PBE run on β-Si3N4 (space group P63/m) finished: computed electronic band gap = 4.3 eV [experiment: Si3N4 (amorphous): band gap 5.0 eV (stoichiometric)]
revPBE run on TlAlSb2 (space group P-4m2), under +3% shear between [100] and [001] finished: computed electronic band gap = 0.0 eV
HSEsol run on brannerite-type cadmium metavanadate, +3% (010) biaxial strain finished: computed electronic band gap = 3.7 eV
HSE06@PBE run on cubic perovskite cesium trifluorostannate finished: computed electronic band gap = 2.2 eV
revTPSS run on LuVN2F2 (space group P-4m2), in the unit cell of LuTaN2F2 finished: computed electronic band gap = 0.4 eV
WC run on ordered Sn0.2Si0.3Ge0.5 (space group I-4m2), +3% biaxial strain parallel to (100), zero out-of-plane strain finished: computed electronic band gap = 0.0 eV
vdW-DF-C09 run on Nb3MoS8 (space group Pmm2), +2% uniaxial strain along [001], other dimensions held finished: computed electronic band gap = 0.0 eV
AM05 run on ordered HgSe0.5Te0.5 (space group R3m) finished: computed electronic band gap = 0.0 eV
PBEsol run on IrPtAl2 (space group P4/mmm), +1% (001) biaxial strain finished: computed electronic band gap = 0.0 eV
PBE+D3(BJ) run on ordered W0.5Mo0.5SSe (space group Cm) finished: computed electronic band gap = 0.7 eV [experiment: W0.5Mo0.5SSe (alloy, P63/mmc): optical gap 1.74 eV (nanostructure, UV-Vis absorbance)]
PBEsol run on Zr6Co7Al16 (space group Fm-3m), uniaxial [001] strain of -1% finished: computed electronic band gap = 0.0 eV
r2SCAN run on InZnSiN3 (space group Cc), +1.2% (001) biaxial strain finished: computed electronic band gap = 1.9 eV
PBE0@PBE run on Li2NbBiO6 (space group R3) finished: computed electronic band gap = 3.5 eV
PBE run on akimotoite (MgSiO3) (space group R-3), +3% biaxial strain in the (0001) plane, other dimensions held finished: computed electronic band gap = 5.0 eV [experiment: unstrained MgSiO3 (enstatite, Pbca): band gap 8.8 eV (300 K, normal-incidence specular reflectance)]
HSE06 run on GaAl5Sb3As3 (space group P3m1) finished: computed electronic band gap = 0.7 eV
HSE06@PBE run on Ag2PbAsI (space group P3m1) finished: computed electronic band gap = 1.0 eV
PBE+D3(BJ) run on ordered AlAs0.75Sb0.25 (space group R3m), +2% (0001) biaxial strain finished: computed electronic band gap = 0.7 eV
r2SCAN0 run on HfGeTi2O8 (space group Pmm2), under +0.75% shear between [010] and [001] finished: computed electronic band gap = 5.0 eV
HSE06@PBE run on ZrSn2S6, two-dimensional crystal, in-plane ε_xx = ε_yy = -1% finished: computed electronic band gap = 1.9 eV
GFN1-xTB (tight binding) run on 2H-tungsten(IV) selenide, +1.6% [1-100] uniaxial strain, lateral dimensions fixed finished: computed electronic band gap = 1.4 eV [experiment: unstrained WSe2 (2H, P63/mmc): band gap 1.2 eV (bulk, indirect)]
r2SCAN run on hexagonal perovskite rubidium nickel trichloride, uniaxial [0001] strain of -1% finished: computed electronic band gap = 2.2 eV
HSE06@PBE run on Tl6AsSbO6 (space group Cm) finished: computed electronic band gap = 2.0 eV
PBEsol run on In2AlP2As (space group P3m1) finished: computed electronic band gap = 0.6 eV
HSE06 run on trigonal tellurium, -0.5% (10-10) biaxial strain finished: computed electronic band gap = 0.4 eV [experiment: unstrained Te (P3221): band gap 0.33 eV (single crystal, 10 K, absorption edge fitted with exciton theory)]
WC run on Sn2BiTaO6 (space group Fm-3m) finished: computed electronic band gap = 0.3 eV
B3LYP run on AlSb (aluminium antimonide) (space group F-43m) finished: computed electronic band gap = 2.5 eV [experiment: band gap 1.6 eV]
LDA (VWN) run on ordered Cd0.5Hg0.5Te (space group P-4m2) finished: computed electronic band gap = 0.0 eV
GW (G0W0@PBE) run on LaScO3 (lanthanum scandium oxide) (space group P3m1), at 16 gigapascals finished: computed electronic band gap = 5.5 eV [experiment: LaScO3 (Pnma) at ambient pressure: band gap 6.0 eV (onset of optical conductivity)]
PW91 run on SrAl2Si2 (space group P-3m1), at 2 gigapascals finished: computed electronic band gap = 0.0 eV
HSE06 run on RbYCr2O6 (space group P4/mmm), no spin finished: computed electronic band gap = 0.0 eV
HSEsol run on cubic PbZrO3 (space group Pm-3m) finished: computed electronic band gap = 3.4 eV
HSE06@PBE run on ordered ZnS0.5Se0.5 (space group P3m1) finished: computed electronic band gap = 2.5 eV